Computed values

In2Ga3Al2P7 (space group R3m) was studied in MACE-MPA-0 (machine-learned potential), where its formation enthalpy equals -0.40 eV/atom. Within LDA, hexagonal TiSiC2 (space group P6_3mc) ([0001], [11-20] shear strain component = +1.2%) is found to have a theoretical Eg^dir of 0.960 eV. Within rVV10, monoclinic ZrVS3Se (space group Pm) (-0.75% axial strain in the [010] direction) is found to have a longest center-to-vertex distance in the V coordination polyhedron of 2.517 Å and a mean ε_trans of 0.173 %. triclinic BaCaHgP2 (space group P1) (64% unlike-species pairs, P1 ordering) was studied in PET-MAD-S 1.6+D3(BJ) (machine-learned potential), where its transverse acoustic velocity vT in polycrystalline form equals 2.071 km/s and its Debye temperature (elastic) equals 230.2 K. Ge3Sn2S2Te3 (space group R3m) was studied in HSE06, where its theoretical band gap equals 0.37 eV. Within HSE06, cubic Li2BeSi (space group F-43m) is found to have a theoretical band gap of 0.76 eV. Within EAM (force field), tetragonal Ta4Mo3 (space group I4/mmm) (+2% axial strain in the [100] direction) is found to have an E(ε) − E(0) of 3.672 meV per atom and a uniaxial stress (tension positive) of 3.452 GPa. Within HSEsol, tetragonal Rb2SrCdAs2 (space group P-4m2) is found to have a theoretical Eg^dir of 1.086 eV. Within r2SCAN, hexagonal Hf2Zr2Al3 (space group P6/mmm) is found to have an a-axis lattice constant of 5.378 Å, a unit-cell edge length c of 5.419 Å, a calculated density of 7.590 g/cc, a ⟨dNN⟩ of 2.789 Å, a shortest Al–X distance (X in the first shell) of 2.689 Å and a longest center-to-vertex distance in the Al coordination polyhedron of 3.123 Å. CaPbY4O8 (space group F-43m) was studied in HSE06, where its theoretical Eg^dir equals 4.210 eV, its polycrystalline shear modulus in the Voigt-Reuss-Hill approximation equals 41.04 GPa, its Young's modulus E in the Hill approximation equals 110.5 GPa, its second-order elastic constant C11 equals 165.6 GPa, its second-order elastic constant C12 equals 96.18 GPa and its second-order elastic constant C44 equals 45.88 GPa. Within TASK, orthorhombic Ga3AlPSb3 (space group Pmm2) is found to have a hole conductivity effective mass (directional harmonic mean) of 0.146 m_0. Within r2SCAN, NiAs-type BaO (space group P6_3/mmc) ((10-10)-plane biaxial strain: -2%) is found to have an E(ε) − E(0) of 7.536 meV per atom and an average of the two in-plane principal stresses (tension taken as positive) of -2.784 GPa. triclinic ScInTeS5 (space group P1) was studied in PBEsol, where its average volume per atom equals 27.3 A^3/atom. Within LDA, hexagonal AgMnS2 (space group P6_3/mmc) (remark: doubtful: it includes the strain energy of another functional's geometry) is found to have a formation enthalpy of -0.47 eV/atom. hexagonal Mn3Ge (space group P63/mmc) (+0.75% uniaxial strain along [0001]) was studied in PBEsol, where its N(E) within ~0.2 eV of EF equals 1.258 states/eV per atom, its spin polarization near the Fermi level equals 50.57 %, its max. atomic spin moment ms equals 1.483 Bohr magnetons, its E(ε) − E(0) equals 0.533 meV per atom and its uniaxial stress (tension positive) equals 2.630 GPa. Experimentally, unstrained Mn3Ge (hexagonal, breathing kagome, P63/mmc) has an ordered moment of 2.2 μB (for Mn, 10 K, polarized neutron diffraction). monoclinic SrPt2Zn3 (space group C2/m) was studied in r2SCAN, where its average volume per atom equals 19.5 A^3/atom. tetragonal CuSiP2 (space group I-42d) (uniaxially strained by -3.6% along [100], zero transverse strain) was studied in SG4, where its N(E) within ~0.2 eV of EF equals 0.481 states/eV per atom, its E(ε) − E(0) equals 7.225 meV per atom and its uniaxial stress (tension positive) equals -3.685 GPa. Within PBEsol, orthorhombic TaNbW2 (space group Pmmm) is found to have a N(E) within ~0.2 eV of EF of 0.692 states/eV per atom and an average Fermi velocity of 6.796 10⁵ m/s. Within rev-vdW-DF2, H2Ca2O3 (space group P-3m1) (+1.6% uniaxial strain along [11-20]) (remark: doubtful) is found to have a hole conductivity effective mass (directional harmonic mean) of 1.472 m_0. orthorhombic NbRu2CoAl2 (space group Pmma) was studied in SevenNet-0 (machine-learned potential), where its polycrystalline shear modulus in the Voigt-Reuss-Hill approximation equals 52.89 GPa, its Young's modulus E in the Hill approximation equals 146.8 GPa, its VRH Poisson's ratio equals 0.388, its polycrystalline longitudinal sound velocity equals 5.979 km/s, its transverse acoustic velocity vT in polycrystalline form equals 2.555 km/s and its Debye temperature (elastic) equals 357.3 K. monoclinic NpSi (space group P2_1/m) ((100)-plane biaxial strain: +3%) was studied in HSE06, where its theoretical band gap equals 0.00 eV. LiCdCl3 (space group C2/m) was studied in optB88-vdW, where its formation enthalpy equals -1.57 eV/atom. Lu4ZrAg5 (space group P4/mmm) was studied in PBEsol, where its average volume per atom equals 21.1 A^3/atom. Sn3Si2GeN8 (space group Cm) (at 10 GPa) was studied in r2SCAN, where its hole conductivity effective mass (directional harmonic mean) equals 0.709 m_0. Within r2SCAN, orthorhombic PbSnS3 (space group Cmcm) is found to have a bulk modulus B of 43 GPa. trigonal YZrSbO6 (space group P312) was studied in SevenNet-l3i5 (machine-learned potential), where its polycrystalline shear modulus in the Voigt-Reuss-Hill approximation equals 62.71 GPa, its Young's modulus E in the Hill approximation equals 163.1 GPa, its second-order elastic constant C11 equals 265.8 GPa, its second-order elastic constant C12 equals 129.7 GPa, its second-order elastic constant C13 equals 93.02 GPa and its second-order elastic constant C33 equals 144.3 GPa. Within MACE-MPA-0 (machine-learned potential), monoclinic Ba3IrO6 (space group C2/m) ((010)-plane biaxial strain: -1.2%) is found to have an E(ε) − E(0) of 1.896 meV per atom and an average of the two in-plane principal stresses (tension taken as positive) of -1.484 GPa. rhombohedral WTa2Co (space group R-3m) was studied in EAM (force field), where its average volume per atom equals 15.7 A^3/atom. hexagonal Bi2Si3O9 (space group P6_3/m) (at p = 6 GPa) was studied in GW (G0W0@HSE06), where its theoretical Eg^dir equals 5.950 eV. KScS2 (space group P63/mmc) was studied in mTASK, where its electron band mass equals 0.89 m_0. Within r2SCAN, HfNb3Mo2Ge4 (space group Amm2) is found to have a N(E) within ~0.2 eV of EF of 0.518 states/eV per atom. tetragonal MnFeCo3Ni3 (space group P4mm) was studied in PBEsol, where its N(E) within ~0.2 eV of EF equals 1.224 states/eV per atom, its spin polarization near the Fermi level equals -2.05 % and its max. atomic spin moment ms equals 2.644 Bohr magnetons.